BiAs2S4 (P1) was studied in r²SCAN+rVV10, where its elastic constant (C44) equals 14.3 GPa, its elastic constant (C55) equals 15.0 GPa, its elastic constant (C66) equals 16.0 GPa, its elastic constant (C14) equals 0.2 GPa, its elastic constant (C15) equals 7.7 GPa and its elastic constant (C16) equals -7.8 GPa. Tl₃SmHo₂S₆ (C2/m) was studied in r²SCAN+rVV10, where its distance to the next valence band equals 1.04 eV. Ca₂AgGe (P4/mmm) was studied in r2SCAN, where its unscreened plasma energy of free electrons equals 3.90 eV, its least unscreened plasma energy over polarisations equals 2.78 eV, its lowest plasmon equals 11.54 eV, its plasmonic quality −ε1/ε2 at 633 nm equals 0.58, its sunlight absorbed by an opaque piece equals 38 % and its daylight through a 10 nm film equals 38 %. Within r²SCAN+rVV10, C₂₂H₁₈O₈Zn (C2) is found to have an energy above hull of 152 meV/atom, a cohesive energy of 5.22 eV/atom and a density of 1.63 g/cm³. Within r2SCAN, ZrTi₃Sb₄ (R3) is found to have a permittivity at 633 nm (ε1) of 5.6 and a permittivity at 633 nm (ε2) of 19. In experiments on Cu2SiS3 (Cc), the band gap is 2.56 eV (powder). In experiments on Cu2SiS3 (phase not stated), the band gap is 2.56 eV. Within HSE06, Cu₂SiS₃ (Imm2) is found to have a calculated least direct gap of 1.17 eV and a calculated band gap with spin-orbit coupling of 1.15 eV. MgTiO(BO₃) (Pmc2₁) was studied in HSE06, where its calculated band gap equals 2.92 eV. Within r2SCAN, Li₄AlTcO₆ (C2) is found to have a quadrupole coupling size (Tc) of 34.4 MHz and a highest NQR line (Tc) of 5.64 MHz. Within r2SCAN, LaCuAl5 (P4/mmm) is found to have a wavelength (dip in reflectance) of 690 nm and a reflectance (dip in reflectance) of 57 %. Y₂CuGa₂ (P4/mbm) was studied in r2SCAN, where its interband ε2 (0.5 eV) equals 49, its interband ε2 (0.75 eV) equals 40, its interband ε2 (1 eV) equals 30, its interband ε2 (1.25 eV) equals 30, its interband ε2 (1.5 eV) equals 29 and its interband ε2 (2 eV) equals 14. LaYPTe (R3m) was studied in r²SCAN+rVV10, where its states at the Fermi level per eV per atom of its element (La 5d) equals 0.89, its states at the Fermi level per eV per atom of its element (La 4f) equals 0.092, its states at the Fermi level per eV per atom of its element (Y 4d) equals 0.99, its states at the Fermi level per eV per atom of its element (P 3p) equals 0.061, its states at the Fermi level per eV per atom of its element (Te 5s) equals 0.004 and its states at the Fermi level per eV per atom of its element (Te 5p) equals 0.058. Within HSE06, BiCrO₄F (C2/m) is found to have a calculated band gap of 3.37 eV.